Simulation summary

* C (space group Fd-3m), -1.5% biaxial strain in the (001) plane: GFN1-xTB (tight binding) lowest optical phonon at the zone centre (negative if imaginary) 1346 cm⁻¹
* YSc6AlN8 (space group Pmm2): GGA-PBE volume 11.6 Å³/atom
* YCo2Si2 (space group I4/mmm): GGA-PBEsol density 6.146 g/cm³, mean distance to the nearest neighbour 2.394 Å, lattice constant a 3.833 Å, lattice constant c 9.671 Å, mean distance from the Y site to its 16 nearest neighbours 3.034 Å; vs experimental value: a = 3.888, c = 9.734 Å (powder, X-ray diffraction)
* WC-type hafnium mononitride: SevenNet-0 (machine-learned potential) volume 12.0 Å³/atom; vs experimental value: HfN (Fm-3m): volume = 11.53 Å³/atom (diffraction)
* CuBiS3 (space group R3c), at 6 GPa: GGA-PBEsol enthalpy relative to the R-3c structure -205.1 meV/atom
* YScGa6N8 (space group C2/m): r2SCAN+D3(BJ)-ATM energy of formation -0.61 eV/atom
* Hg3S2Se (space group I-4m2): PET-MAD-S 1.6 (machine-learned potential) volume 27.3 Å³/atom
* ordered Mg0.2Zn0.8O (space group I-4), biaxially strained by -2% in the (001) plane: MACE-MPA-0 (machine-learned potential) energy relative to the unstrained cell 3.415 meV/atom, mean in-plane stress, positive in tension -2.219 GPa
* Sn3N4 (space group I-43d): MACE-MPA-0 (machine-learned potential) (remark: without LO-TO splitting) top optical phonon 655 cm-1
* PbCdSeTe (space group R3m), at 4.5 GPa: GGA-PBEsol volume 25.6 Å³/atom
* SrPt2 (space group Fd-3m): GGA-PBEsol density of states within about 0.2 eV of the Fermi level 0.694 states/eV per atom
* Hf3ZrS5Se3 (space group Pm), under uniaxial strain of +4.5% in the [100] direction, other dimensions fixed: PBE+D3(BJ) mean distance to the nearest neighbour 2.580 Å, shortest distance from Zr to its first shell of neighbours 2.558 Å, longest distance from Zr to its first shell of neighbours 2.737 Å